| formula | space group | case | functional | remark | result | measured |
|---|---|---|---|---|---|---|
| Ca2TiNbO6 | P4/mmm | - | PBE | - | average volume per atom 12.4 Å3/atom | - |
| NbW2Mo3 | Amm2 | - | MACE-MPA-0 (machine-learned potential) | - | lowest optical phonon frequency at Γ (imaginary shown as negative) 119.0 cm⁻¹ | - |
| SnPtS2Se2 | P2/m | - | PBE+D3(BJ) | - | formation energy -0.45 eV atom⁻¹ | - |
| ordered Hf0.75Ti0.25S2 | P2/m | - | rev-vdW-DF2 | - | average volume per atom 21.4 Å3/atom | - |
| (0001) TaGe2 surface | P6222 | film 4.5 angstroms in thickness | r2SCAN | - | surface energy per unit area 1.69 J/m2 | - |
| CsCd4P3 | R-3m | (11-20) surface, 4.3 Å film | r2SCAN | - | VBM depth below vacuum 3.37 eV | - |
| ordered Sc0.25In0.25Ga0.25Al0.25N | Pm | - | PBE | - | density 4.954 g/cm³; mean nearest-neighbour (NN) spacing 1.976 Å; unit-cell parameter a 5.302 Å; b-axis lattice constant 3.344 Å; cell length c 5.909 Å; conventional unit cell angle β 90.35 degrees | - |
| (010) NiAl3 surface | C2/m | film 5.6 angstroms in thickness | PBE | doubtful: the average over energy may be far from the value at the Fermi level itself, and can even change the other way | density of states within about 0.2 eV of the Fermi energy 0.585 states/eV per atom | - |
| 9R-ZnS | R3m | Ga_Zn (site 2 of 3), dopant: Ga, 8.33% | PBE | doubtful | total spin magnetic moment of the cell 0.185 Bohr magnetons; maximum local spin moment 0.038 Bohr magnetons | - |
| cubic perovskite SrTiO3 | - | V_Sr^0, 40-atom cell, μi = μi(pure element) | SevenNet-l3i5+D3(BJ) (machine-learned potential) | - | defect formation enthalpy ΔHf 8.84 eV | - |
| wurtzite CdS | - | As_S, 1 of 18 replaced | PBE+D3(BJ) | - | theoretical maximum bandgap in the neighbourhood of the Fermi energy 0.693 eV; theoretical electronic gap between occupied and empty levels 0.000 eV | undoped CdS (P63mc): band gap = 2.58 eV (at 1.3 K) |
| (100) ε-Cu3Sn surface | Pmmn | film 4.2 angstroms in thickness | LDA | - | work function 4.80 eV | - |
| (110) LiBi surface | P4/mmm | film 7.1 angstroms in thickness | r2SCAN | - | surface energy per unit area 0.43 J/m2 | - |
| ordered TiSi0.5Ge0.5O4 | Immm | - | r²SCAN+D3(BJ)-ATM | - | conduction-band effective mass 0.75 m₀ | - |
| W3GeSi5 | Cm | - | PBEsol | - | unit-cell parameter a 8.509 Å; b-axis lattice constant 3.221 Å; cell length c 9.673 Å | - |
| RhCo2 | Immm | - | PBE | - | formation energy 0.07 eV atom⁻¹ | - |